First-principles data

crystal, symmetry, method, result, experiment
L10 CoPt, -, PBEsol, DOS near E_F (about ±0.2 eV) 1.108 states/eV per atom; Fermi-surface average of v_F 3.874 10⁵ m/s; spin polarization near the Fermi level -61.96 %; maximum local spin moment 1.817 Bohr magnetons; energy per atom referenced to the CsCl-type structure -192.4 meV/atom, "ordered moment = 1.7 μB (for Co, on a powder)"
EuCo2Si2, #139, MACE-MPA-0 (machine-learned potential), average volume per atom 16 Å³ per atom, -